Computed values

A neutral Kr interstitial in PdCuP2O7 (C2) (33-atom cell) was studied in PBEsol (remark: not the ground state), where its highest spin moment of any atom equals 0.621 Bohr magnetons.
Within r2SCAN, the (010) double perovskite MnCoLa2O6 surface (P21/c) (5.4 Å film) is found to have a highest spin moment of any atom of 3.203 Bohr magnetons.
Within rVV10, a sheet of FeNiTe (P-3m1) (2 layers) (remark: doubtful: differences from other cells or methods may come from unequal k-meshes, smearings or other settings) is found to have a highest spin moment of any atom of 2.424 Bohr magnetons, a MCA energy (positive for easy-axis anisotropy) of 0.007 meV/atom and a magnetocrystalline anisotropy energy per unit film area (positive for an easy axis) of 0.093 mJ/m².
Within HSEsol, UNCl (P4/nmm) is found to have a highest spin moment of any atom of 1.572 Bohr magnetons.
Within LDA, Sr2CuCrO3S (P4/nmm) is found to have a highest spin moment of any atom of 2.191 Bohr magnetons.
A neutral Fr interstitial in Fr4AuCl3 (Cmmm) (32-atom cell) was studied in HLE17, where its highest spin moment of any atom equals 0.024 Bohr magnetons.
Within LDA, CrBiO3 (Pnma) (remark: not the ground state) is found to have a highest spin moment of any atom of 2.949 Bohr magnetons. As measured, CrBiO3 (monoclinic distorted perovskite, C2/c) has an ordered moment of 2.55 μB (powder, for Cr, neutron diffraction).
C at the O position (C_O) in scheelite-type VLuO4 (I41/a) (1 in 16) was studied in B1WC (remark: doubtful: differences from other cells or methods may come from unequal k-meshes, smearings or other settings), where its highest spin moment of any atom equals 0.700 Bohr magnetons.